ZrHf2S4Se2, neutral Zr vacancy in a sheet, periodic cell with 36 atoms by DFT-HSE06 (remark: doubtful) => ionisation energy 6.81 eV
AgGaTe2 (silver gallium telluride) (P-4m2) by DFT (LDA) => calculated occupied-unoccupied gap 0.000 eV
SnHgCu2S2Te2 (C2), neutral Hg vacancy, 32-atom host supercell, chemical potentials taken from the elemental phases by DFT-HSE06 (remark: doubtful: it includes the strain energy of another functional's geometry) => energy of formation 1.89 eV
Zn2CuAu (Pmmn), Co-for-Cu substitution, 1 in every 8 substituted by DFT-r2SCAN => a-axis lattice constant 4.415 Å, lattice parameter b 5.596 Å, c-axis length 4.561 Å, average nearest-neighbor distance at the 12-coordinate dopant site 2.716 Å, ΔV/V (per-atom volumes) -0.084 %
CaYPt2 (P4/mmm) by DFT-HSE06 (remark: doubtful: it includes the strain energy of another functional's geometry) => E_form -1.16 eV/atom
SnCo3Nb2, (10-10) thin film, thickness t ≈ 9 Å (ordered-cell indices), Pt substitution at the outermost Co sites by DFT-HSE06 => E_vac − E_F 4.66 eV
V3Se3S (Cm) by DFT-PBEsol (remark: doubtful: it relaxed to a cell whose proportions differ from the given one's by over 8%) => net magnetization 0.27 μ_B/atom
Mn (manganese) (P6/mmm) by DFT-HSE06 => calculated bandgap energy 0.00 eV [experimental value: Mn (β, P4132): band gap 0 eV (metallic, no gap)]
Ba2CdAsBi (Cmc2_1), (110) face, 13.7 Å thick film by DFT-HSE06 => ionisation energy 2.81 eV
SrCaMgAsSb (Cmc21), (100) surface, 9.0 Å film by DFT (LDA) => ionisation energy 3.54 eV
Sn2V4Nb3 (P-3m1), (11-20) face, 4.5 Å thick film by DFT-HSE06 => E_vac − E_F 4.15 eV
Sr3GeO (Pnma) by BEEF-vdW (remark: doubtful: it includes the strain energy of another functional's geometry) => E_form -1.46 eV/atom
Ti2CGe (R-3m), Mo-for-Ti substitution, 1 in every 14 substituted by DFT (LDA) => mean density of states in a window of roughly ±0.4 eV centred on E_F 0.564 states/eV per atom
Ru2B3 (P6_3/mmc), Ag-for-Ru substitution, 1 in every 16 substituted by r2SCAN+rVV10 => mean density of states in a window of roughly ±0.4 eV centred on E_F 0.215 states/eV per atom
LiNbO2 (lithium niobite) (P6_3/mmc), Pt-for-Nb substitution, 1 in every 8 substituted by r2SCAN-L (remark: doubtful: it includes the strain energy of another functional's geometry) => energy of substitution 6.42 eV
MoSnSe4 (Cm), freestanding sheet, 2 monolayers by mBEEF => mean density of states in a window of roughly ±0.2 eV centred on E_F 0.363 states/eV per atom
GaZn2Ca3 (P-3m1), (10-10) face, 13.3 Å thick film by WC (remark: doubtful: it includes the strain energy of another functional's geometry) => surface energy γ 1.08 J/m^2
scheelite-type ScVO4 (I41/a), (001) surface, 10.5 Å film by PBEsol+U => calculated bandgap energy 2.59 eV [experimental value: bulk ScVO4 (I41/amd): optical gap 3.49 eV (77 K, lowest band of the luminescence excitation spectrum)]
AlGa3InP5 (P1), neutral antisite Al on the Ga sublattice (site 2 of 3), periodic cell with 40 atoms by TASK => calculated largest gap near E_F 2.285 eV, calculated occupied-unoccupied gap 2.285 eV
Lu4YLa3O12 (Pm) by WC (remark: doubtful: it includes the strain energy of another functional's geometry) => E_form -3.65 eV/atom
TaHfN2 (P-3m1), Zr-for-Hf substitution, 1 in every 9 substituted by DFT-r2SCAN => mean density of states in a window of roughly ±0.4 eV centred on E_F 0.405 states/eV per atom
Zn3CdSTe3 (Pmm2), Bi-for-Te substitution (next to 2 Cd and 2 Zn), 1 in every 12 substituted by DFT (LDA) (remark: doubtful: the moment doesn't fit the electron count, so bands are partly filled on this k-mesh) => total spin magnetic moment of the cell 0.555 Bohr magnetons, highest spin magnetic moment among all atomic sites 0.266 Bohr magnetons
Sn2PtS6 (C2/m) by SevenNet-l3i5+D3(BJ) (machine-learned potential) (remark: without LO-TO splitting) => highest-frequency Γ mode without LO–TO splitting 321 cm⁻¹
Zr6RhSn (Pm-3), Pt substituting for Rh, 1 in 4 by r2SCAN+SOC => energy of substitution -1.17 eV
HgCoZr (P-62m) by OFR2 (remark: doubtful) => net magnetization 0.11 μ_B/atom
GaTi4C2Se (P-6m2) by rev-vdW-DF2 => mean density of states in a window of roughly ±0.4 eV centred on E_F 0.349 states/eV per atom
ScGeBiTe4 (R3m), freestanding sheet, 1-layer slab by r2SCAN+rVV10 => mean nearest-neighbour (NN) spacing 2.954 Å, thickness between the outermost atoms 10.68 Å, a-axis lattice constant 4.244 Å
Mo2WTi3B4 (Amm2), neutral H in an interstitial position, periodic cell with 30 atoms by DFT-PBEsol => mean density of states in a window of roughly ±0.4 eV centred on E_F 0.337 states/eV per atom
SrCuMnSe3 (P21/m), neutral Sr vacancy, 24-atom cell, from the pure elements by PET-OMat-S (machine-learned potential) => energy of formation 3.70 eV
PtHf4S10 (C2/m), freestanding sheet, 1-layer slab by SCAN+rVV10 => conduction band minimum below the vacuum level 4.99 eV
CsKCdSn (Amm2) by DFT-r2SCAN => a-axis lattice constant 6.735 Å, lattice parameter b 11.58 Å, c-axis length 8.797 Å
NiLaSiN (P4/nmm), (100) face, 3.8 Å thick film by r2SCAN+rVV10 => mean density of states in a window of roughly ±0.2 eV centred on E_F 0.285 states/eV per atom